DFT results

Task: estimate the PET-OMat-S (machine-learned potential) result for ordered In₀.₂Ga₀.₈Bi [R3m] (remark: without LO-TO splitting).
Answer: top optical phonon 170 cm-1

Q: What does DFT-PBEsol give for Ni₉PtFeMn [Amm2] (uniaxial strain ε = +3% along [100]) (remark: doubtful)?
A: The mean transverse strain is -1.044 %.

Q: What does LDA (VWN) give for ZrSiC₂ [P6₃mc]?
A: The hole mass (harmonic mean over directions) is 0.723 m_e.

Task: estimate the DFT-r2SCAN result for SnHfSe₄ [Cmmm] (in the TiSnSe₄ lattice).
Answer: density of states within about 0.2 eV of the Fermi level 0.114 states/eV per atom

Q: What does SevenNet-0+D3(BJ) (machine-learned potential) give for GaS [R3̄m] (+2.4% (0001) biaxial strain) (remark: without LO-TO splitting)?
A: The top optical phonon is 321 cm-1.
Experiment gives GaS (3R rhombohedral R-3m) a highest zone-centre phonon of 362 cm⁻¹ (film, Raman).

Task: estimate the SevenNet-0 (machine-learned potential) result for In2GaAlO6 [R3] (+1% biaxial strain in the (0001) plane).
Answer: energy relative to the unstrained cell 2.384 meV/atom and mean in-plane stress, positive in tension 3.368 GPa

Q: What does DFT-PBE give for NbTi₅C₃N₃ [P3m1] (uniaxial strain ε = -1% along [11̄00])?
A: The lattice constant a is 3.028 Å, the lattice constant c is 15.06 Å, the density is 5.666 g/cm³, the mean distance to the nearest neighbour is 2.138 Å, the shortest distance from Ti to its first shell of neighbours is 2.120 Å and the longest distance from Ti to its first shell of neighbours is 2.167 Å.

Q: What does DFT-PBE give for TaW2CN2 [P3m1]?
A: The density of states within about 0.2 eV of the Fermi level is 0.338 states/eV per atom.

Task: estimate the r²SCAN+rVV10 result for L12 PdCu3 [Pm-3m] (remark: without LO-TO splitting).
Answer: top optical phonon 251 cm-1

Q: What does HSE06@PBE give for Be2TeSe [P-4m2]?
A: The calculated band gap is 2.61 eV.

Task: estimate the DFT-PBE result for AuCu3-type In₃Sc [Pm3̄m].
Answer: density of states within about 0.2 eV of the Fermi level 0.498 states/eV per atom, shear modulus (Hill average) 22.46 GPa, Young's modulus (Hill average) 59.65 GPa, elastic constant C11 89.59 GPa, elastic constant C12 41.73 GPa and elastic constant C44 21.54 GPa

Task: estimate the DFT-PBEsol result for Ga₅InAs₆ [P3m1].
Answer: elastic constant C44 30.66 GPa, Poisson's ratio (Hill average) 0.257, Vickers hardness (empirical estimate) 5.635 GPa, longitudinal speed of sound in a polycrystal 4.613 km/s, transverse speed of sound in a polycrystal 2.638 km/s and elastic Debye temperature 304.4 K

Q: What does DFT-PBE give for VTi₂HfO₈ [Cmmm] (remark: doubtful: the average over energy may be far from the value at the Fermi level itself, and can even change the other way)?
A: The density of states within about 0.4 eV of the Fermi level is 0.264 states/eV per atom and the spin polarisation near the Fermi level is 94.44 %.

Q: What does DFT-HSE06 give for lonsdaleite Si?
A: The calculated band gap is 1.09 eV.
As measured, it has a band gap of 1.2 eV (4-layer polytype, optical transmission).

Task: estimate the PBE+D3 result for InTe [R3m].
Answer: calculated band gap 0.16 eV
In experiments on InTe (tetragonal TlSe-type, I4/mcm), the band gap is 0.4 eV (77 K, scanning tunnelling spectroscopy).

Task: estimate the SevenNet-0 (machine-learned potential) result for Si₂GeO₆ [C2] (+2.25% (001) biaxial strain).
Answer: energy relative to the unstrained cell 2.888 meV/atom and mean in-plane stress, positive in tension 1.489 GPa

Task: estimate the DFT-PBE result for ordered PtGe₀.₅Si₀.₅ [Pmma].
Answer: density 13.04 g/cm³, mean distance to the nearest neighbour 2.501 Å, lattice constant a 4.974 Å, lattice constant b 4.978 Å, lattice constant c 5.050 Å and mean distance from the Pt site to its 13 nearest neighbours 2.942 Å

Task: estimate the DFT-PBEsol result for Ti₂AlLiO₆ [Pmm2] (remark: doubtful).
Answer: mean electron mass 2.99 m_e

Task: estimate the DFT-r2SCAN result for ordered Sn₀.₂₅Si₀.₂₅Ge₀.₅ [Pmm2] (-3% (010) biaxial strain).
Answer: lattice constant a 4.001 Å, lattice constant b 4.214 Å, lattice constant c 17.01 Å, density 5.074 g/cm³, mean distance to the nearest neighbour 2.464 Å and shortest distance from Sn to its first shell of neighbours 2.530 Å

Q: What does DFT-PBE give for GaPtMn [P6₃/mmc]?
A: The density of states within about 0.2 eV of the Fermi level is 0.522 states/eV per atom, the spin polarisation near the Fermi level is -29.98 % and the largest spin moment on one atom is 3.216 μB.

Task: estimate the GFN1-xTB (tight binding) result for Ru₃NbO₈ [R3̄] (remark: without LO-TO splitting).
Answer: top optical phonon 454 cm-1

Task: estimate the PET-OMat-S (machine-learned potential) result for FePt₃ [Pm3̄m] (in the Ni₃Fe lattice).
Answer: bulk modulus 897 GPa

Task: estimate the DFT-r2SCAN result for Mo [Im-3m] (at 4.5 GPa).
Answer: volume 15.4 Å³/atom
Measurements on Mo (Im-3m) at ambient pressure find a volume of 15.58 Å³/atom (diffraction).

Task: estimate the DFT-r2SCAN result for HgBe3S2Se2 [Pmm2] (-1% biaxial strain in the (010) plane).
Answer: volume 18.1 Å³/atom

Task: estimate the HSE06@PBE result for ordered Ge₀.₅Si₀.₅N [R3m].
Answer: calculated smallest direct gap 3.009 eV

Task: estimate the PW91 result for zinc-blende Sn₀.₅Ge₀.₅.
Answer: volume 30.0 Å³/atom

Q: What does DFT-PBEsol give for Sn₂RbPCl₆ [P4/mmm] (-1.2% (100) biaxial strain)?
A: The density of states within about 0.2 eV of the Fermi level is 1.385 states/eV per atom, the energy relative to the unstrained cell is 2.010 meV/atom and the mean in-plane stress, positive in tension is -0.913 GPa.

Task: estimate the DFT-PBE result for AlGaScN₃ [P3m1].
Answer: elastic constant C13 81.73 GPa, elastic constant C33 480.5 GPa, elastic constant C44 106.0 GPa, Poisson's ratio (Hill average) 0.250, longitudinal speed of sound in a polycrystal 8.690 km/s and transverse speed of sound in a polycrystal 5.018 km/s

Task: estimate the DFT-PBEsol result for BaHfNi4Al6 [P6/mmm] (+2.4% biaxial strain in the (0001) plane, other dimensions held).
Answer: mean distance to the nearest neighbour 2.596 Å, shortest distance from Al to its first shell of neighbours 2.471 Å and longest distance from Al to its first shell of neighbours 2.699 Å

Task: estimate the DFT-r2SCAN result for V₂PtNa₆F₁₈ [P1].
Answer: net moment 0.07 μB/atom

Task: estimate the DFT-PBE result for Ti₂TaBa₃O₉ [P4/mmm].
Answer: density of states within about 0.4 eV of the Fermi level 0.188 states/eV per atom and spin polarisation near the Fermi level 18.20 %

Task: estimate the DFT-PBE result for W₂CO [Cc] (at 2 GPa).
Answer: lattice constant a 5.748 Å, lattice constant b 10.03 Å, lattice constant c 5.907 Å, density 15.43 g/cm³, mean distance to the nearest neighbour 2.162 Å and shortest distance from O to its first shell of neighbours 2.169 Å